Q: What does HSEsol give for Nb4N5 (I4/m) ((001) biaxial strain, ε = +1.6%)?
A: The volume per atom is 11.1 Å³ per atom.
Experimentally, unstrained Nb4N5 (I4/m) has a volume of 11.28 Å³/atom (diffraction).

Q: What does DFT (PBEsol) give for Co2MgP2 (I4/mmm)?
A: The volume per atom is 12.5 Å³ per atom.